Computed values

- Sr3In2Ge3O12 (Ia-3d, cubic): a hybrid's calculation of manganese's light (HSE06 ΔSCF on r2SCAN+U's structure, scaled to measurement) photon energy of Mn(II) emission 2.26 eV
- Rh2(TeO3)3 (Pnma, orthorhombic): HSE06 hybrid DFT calculated electronic band gap 2.21 eV
- gadolinium aluminate (P63/mmc, hexagonal): HSE06 hybrid DFT calculated electronic band gap 5.09 eV; vs experiment: GdAlO3 (Pnma): optical gap 7.08 eV (host exciton energy)
- Ba24In15SbP32 (P1, triclinic): HSEsol calculated electronic band gap 1.29 eV